r2SCAN gives RbO3I (R3m) a C33 of 39.69 GPa, a C44 of 18.67 GPa, a ν (Hill average) of 0.240, a longitudinal wave speed cL in a polycrystal of 3.297 km/s, a vt (polycrystal) of 1.927 km/s and a Debye temperature derived from elastic moduli of 240.3 K.

PBEsol gives MoZr₂C₂N (#156) a C33 of 468.2 GPa, a C44 of 195.1 GPa, an orientationally averaged unscreened plasma frequency of 3.442 eV, a ħω_p,ab of 3.633 eV, a c-axis Drude plasma frequency of 3.023 eV and a ρ0λ averaged over transport directions of 16.55 10⁻¹⁶ Ω m².

PBEsol predicts that Hf₂TiZrN₄ (#119) has a C33 of 600.5 GPa, a C44 of 132.4 GPa, a ν (Hill average) of 0.246, a longitudinal wave speed cL in a polycrystal of 6.988 km/s, a vt (polycrystal) of 4.057 km/s and a Debye temperature derived from elastic moduli of 601.5 K.

PBEsol predicts that ordered NiGe₀.₂₅Si₀.₇₅ (#146) has a C33 of 261.2 GPa, a C44 of 36.23 GPa, a ν (Hill average) of 0.381, a longitudinal wave speed cL in a polycrystal of 5.936 km/s, a vt (polycrystal) of 2.600 km/s and a Debye temperature derived from elastic moduli of 386.8 K.

PBEsol gives nickel trialuminide (#187) a C33 of 197.6 GPa, a C44 of 17.04 GPa, a ν (Hill average) of 0.386, a longitudinal wave speed cL in a polycrystal of 5.865 km/s, a vt (polycrystal) of 2.527 km/s and a Debye temperature derived from elastic moduli of 350.7 K.

PBEsol predicts that Ca₃BN₃ (#123) has a C33 of 156.1 GPa, a C44 of 7.46 GPa and a ν (Hill average) of 0.355.

PBEsol gives HfZr₂N₃ (#139) a C33 of 605.8 GPa, a C44 of 124.1 GPa, a ν (Hill average) of 0.251, a longitudinal wave speed cL in a polycrystal of 7.198 km/s, a vt (polycrystal) of 4.150 km/s and a Debye temperature derived from elastic moduli of 605.2 K.

PBEsol gives otavite (cadmium(II) carbonate) a C33 of 101.9 GPa, a C44 of 33.86 GPa, a Γ-point frequency of the computational cell's topmost phonon branch of 1389 cm-1, a ν (Hill average) of 0.350, a longitudinal wave speed cL in a polycrystal of 5.454 km/s and a vt (polycrystal) of 2.620 km/s.

PBEsol predicts that TaTiAl₂ (#123) (1 + 1 superlattice) has a C33 of 208.7 GPa, a C44 of 121.6 GPa, an orientationally averaged unscreened plasma frequency of 5.156 eV, a ħω_p,ab of 5.078 eV, a c-axis Drude plasma frequency of 5.308 eV and a ρ0λ averaged over transport directions of 9.970 10⁻¹⁶ Ω m².

PBEsol gives potassium bromate (#160) a C33 of 23.25 GPa, a C44 of 16.34 GPa, a ν (Hill average) of 0.219, a longitudinal wave speed cL in a polycrystal of 3.484 km/s, a vt (polycrystal) of 2.089 km/s and a Debye temperature derived from elastic moduli of 269.5 K.

PBEsol gives CuAu-ordered GaP₀.₅As₀.₅ (+2.25% biaxial strain in the (001) plane) a C33 of 105.5 GPa, a C44 of 59.78 GPa, an E_strain of 7.570 meV atom⁻¹, a mean in-plane normal stress in the tension-positive convention of 2.613 GPa, a ν (Hill average) of 0.226 and a longitudinal wave speed cL in a polycrystal of 5.298 km/s.

PBEsol predicts that defect chalcopyrite HgAl₂Te₄ has a C33 of 45.73 GPa, a C44 of 25.14 GPa, a ν (Hill average) of 0.260, a longitudinal wave speed cL in a polycrystal of 3.059 km/s, a vt (polycrystal) of 1.742 km/s and a Debye temperature derived from elastic moduli of 182.2 K.

r2SCAN gives TiMoC (#119) a C33 of 258.1 GPa, a C44 of 91.03 GPa, an orientationally averaged unscreened plasma frequency of 3.074 eV, a ħω_p,ab of 3.050 eV, a c-axis Drude plasma frequency of 3.123 eV and a ρ0λ averaged over transport directions of 16.62 10⁻¹⁶ Ω m².

PBEsol gives ZrVN (#129) a C33 of 444.9 GPa, a C44 of 126.8 GPa, an orientationally averaged unscreened plasma frequency of 4.967 eV, a ħω_p,ab of 4.996 eV, a c-axis Drude plasma frequency of 4.908 eV and a ρ0λ averaged over transport directions of 11.47 10⁻¹⁶ Ω m².

PBEsol gives ordered Sc₀.₅In₀.₅N (#160) (+0.8% biaxial strain in the (0001) plane) a C33 of 216.7 GPa, a C44 of 37.35 GPa, an E_strain of 1.547 meV atom⁻¹, a mean in-plane normal stress in the tension-positive convention of 2.130 GPa, a ν (Hill average) of 0.346 and a longitudinal wave speed cL in a polycrystal of 6.154 km/s.

In experiments on TiB2 (P6/mmm), the C33 is 458.1 GPa (single crystal, 300 K), the C44 is 263.2 GPa (single crystal, 300 K, rectangular parallelepiped resonance), the Poisson's ratio is 0.11 (AlB2 type), the longitudinal speed of sound is 11000 m/s (ceramic, hot-pressed armor-grade), the transverse speed of sound is 7.31 km/s (typical polycrystalline ceramic, density 4.48 g/cm3) and the Debye temperature is 1024 K. PBEsol gives AlB2-type TiB2 (P6/mmm) a C33 of 472.9 GPa, a C44 of 275.4 GPa, a ν (Hill average) of 0.121, a longitudinal wave speed cL in a polycrystal of 11.67 km/s, a vt (polycrystal) of 7.665 km/s and a Debye temperature derived from elastic moduli of 1230 K.

PBEsol predicts that HfWRuC (#187) has a C33 of 510.2 GPa, a C44 of 94.10 GPa, a ν (Hill average) of 0.304, a longitudinal wave speed cL in a polycrystal of 5.398 km/s, a vt (polycrystal) of 2.863 km/s and a Debye temperature derived from elastic moduli of 399.5 K.

PBEsol predicts that ordered AlP₀.₅As₀.₅ (#156) (+2.4% biaxial strain in the (0001) plane) has a C33 of 143.8 GPa, a C44 of 34.67 GPa, an E_strain of 12.95 meV atom⁻¹, a mean in-plane normal stress in the tension-positive convention of 3.888 GPa, a ν (Hill average) of 0.251 and a longitudinal wave speed cL in a polycrystal of 6.407 km/s.

PBEsol gives AlBP2 (R3m) (+1.6% uniaxial strain along [0001]) a C33 of 268.6 GPa, a C44 of 60.35 GPa, an E_strain of 3.205 meV atom⁻¹, a uniaxial stress (+ tensile, − compressive) of 4.071 GPa, a ν (Hill average) of 0.215 and a longitudinal wave speed cL in a polycrystal of 8.775 km/s.

PBEsol predicts that GaBAsSb (#160) (+1.6% biaxial strain in the (0001) plane) has a C33 of 180.8 GPa, a C44 of 48.88 GPa, an E_strain of 5.639 meV atom⁻¹, a mean in-plane normal stress in the tension-positive convention of 2.927 GPa, a ν (Hill average) of 0.197 and a longitudinal wave speed cL in a polycrystal of 5.180 km/s.

PBEsol predicts that SrGaGeH (#156) has a C33 of 65.31 GPa, a C44 of 42.19 GPa, a ν (Hill average) of 0.180, a longitudinal wave speed cL in a polycrystal of 4.591 km/s, a vt (polycrystal) of 2.869 km/s and a Debye temperature derived from elastic moduli of 355.4 K.

PBEsol predicts that TaRuGe (P4/nmm) has a C33 of 418.7 GPa, a C44 of 48.69 GPa, an orientationally averaged unscreened plasma frequency of 4.302 eV, a ħω_p,ab of 4.367 eV, a c-axis Drude plasma frequency of 4.168 eV and a ρ0λ averaged over transport directions of 11.58 10⁻¹⁶ Ω m².

LDA predicts that PbSiGe₂ (#115) has a C33 of 92.01 GPa, a C44 of 40.36 GPa, a ν (Hill average) of 0.273, a longitudinal wave speed cL in a polycrystal of 4.076 km/s, a vt (polycrystal) of 2.277 km/s and a Debye temperature derived from elastic moduli of 257.5 K.

PBEsol predicts that NbRe₂ (#164) has a C33 of 473.7 GPa, a C44 of 140.4 GPa, an orientationally averaged unscreened plasma frequency of 8.375 eV, a ħω_p,ab of 8.429 eV, a c-axis Drude plasma frequency of 8.266 eV and a ρ0λ averaged over transport directions of 5.493 10⁻¹⁶ Ω m².

PBEsol gives rutile-type osmium(IV) oxide a C33 of 692.7 GPa, a C44 of 103.3 GPa and a ν (Hill average) of 0.363.

PBEsol gives ordered Sc₀.₅Ga₀.₅N (#166) (-0.5% biaxial strain in the (0001) plane) a C33 of 440.5 GPa, a C44 of 86.03 GPa, an E_strain of 0.885 meV atom⁻¹, a mean in-plane normal stress in the tension-positive convention of -2.646 GPa, a ν (Hill average) of 0.291 and a longitudinal wave speed cL in a polycrystal of 8.024 km/s.

PBEsol predicts that sodium acid fluoride (#140) has a C33 of 66.46 GPa, a C44 of 11.12 GPa, a ν (Hill average) of 0.275, a longitudinal wave speed cL in a polycrystal of 5.045 km/s, a vt (polycrystal) of 2.809 km/s and a Debye temperature derived from elastic moduli of 433.7 K.

PBEsol predicts that Ta2WCN2 (P-6m2) has a C33 of 769.6 GPa, a C44 of 230.6 GPa, an orientationally averaged unscreened plasma frequency of 2.345 eV, a ħω_p,ab of 2.814 eV, a c-axis Drude plasma frequency of 0.812 eV and a ρ0λ averaged over transport directions of 26.00 10⁻¹⁶ Ω m².

PBEsol predicts that HfTi₂C₃ (#139) has a C33 of 551.0 GPa, a C44 of 165.3 GPa, a ν (Hill average) of 0.210, a longitudinal wave speed cL in a polycrystal of 7.932 km/s, a vt (polycrystal) of 4.804 km/s and a Debye temperature derived from elastic moduli of 715.9 K.

PBEsol predicts that InAlO3 (R3m) (-1.2% biaxial strain in the (0001) plane) has a C33 of 337.5 GPa, a C44 of 105.2 GPa, an E_strain of 3.880 meV atom⁻¹, a mean in-plane normal stress in the tension-positive convention of -4.505 GPa, a ν (Hill average) of 0.311 and a longitudinal wave speed cL in a polycrystal of 7.495 km/s.

PBEsol predicts that NiPtCu2 (I4/mmm) has a C33 of 258.5 GPa, a C44 of 93.80 GPa, an orientationally averaged unscreened plasma frequency of 5.901 eV, a ħω_p,ab of 6.216 eV, a c-axis Drude plasma frequency of 5.214 eV and a ρ0λ averaged over transport directions of 6.822 10⁻¹⁶ Ω m².

PBE+D3(BJ) predicts that Janus SnSSe (#156) has a C33 of 31.62 GPa, a C44 of 11.21 GPa and a ν (Hill average) of 0.249.